Simulation summary

Formula; Space group; System; Functional; Remark; Result; measured
GaBP2; P3m1; -3% biaxial strain in the (0001) plane; revTPSS; -; "E_strained − E_unstrained 23.41 meV/atom; average in-plane stress (σxx + σyy)/2 (tensile > 0) -8.009 GPa"; -
zinc-blende AlP; F-43m; +1% biaxial strain in the (110) plane; HSE; -; calculated lowest direct bandgap 4.033 eV; unstrained AlP (zincblende, F-43m): smallest direct gap = 3.63 eV (at zone centre, extrapolated to 0 K)
SnHfNb₂S₈; No. 10; -; HSE06+D3(BJ); -; formation energy -1.15 eV per atom; -
Pd5Sn7; I4mm; -; vdW-DF; -; calculated electronic band gap 0.00 eV; -
InGaAl2N4; Pmm2; -; PET-OMat-S (machine-learned potential); -; formation energy -0.80 eV per atom; -
L12 TiNi3; Pm-3m; -; r²SCAN; -; "length of lattice vector a 3.572 Å; ρ 8.161 g/cm³; mean NN distance 2.526 Å"; -
AgCuIn₂Se₄; No. 121; -; HSEsol; -; calculated electronic band gap 0.50 eV; AgCuIn2Se4 (alloy, I-42d): band gap = 1.09 eV (film, 300 K, optical transmission)
SeO₂; No. 19; -; GGA-PBEsol; doubtful; unit-cell parameter b 5.232 Å; -
AgSn; No. 51; -; HSE; -; calculated electronic band gap 0.00 eV; -
Tb₂MnCo₃Si₄; No. 21; -; GGA-PBEsol; -; formation energy -0.83 eV per atom; -
MgYIr₂In₂; No. 164; -; SevenNet-0 (machine-learned potential); doubtful: it relaxed to a cell whose proportions differ from the given one's by over 8%; "C44 21.30 GPa; Poisson's ratio (Hill) 0.401; longitudinal wave speed cL in a polycrystal 3.692 km s⁻¹; polycrystalline shear wave velocity 1.498 km s⁻¹; Debye temperature derived from elastic moduli 186.9 K"; -
BeCdGe2As4; I-4; -; rMGGAC; -; electron effective mass m* 0.24 m_e; -
BaHOBr; No. 186; constrained to the SrHOBr lattice; GGA-PBEsol; -; calculated electronic band gap 4.73 eV; -
KGeSb; No. 156; -; GGA-PBEsol; -; formation energy -0.24 eV per atom; -
RbTlSiSe3; P1; -; DD-r2SCANH; -; calculated electronic band gap 3.21 eV; -
ScInW₂O₈; No. 164; -; r²SCAN; -; volume 18.0 A^3/atom; -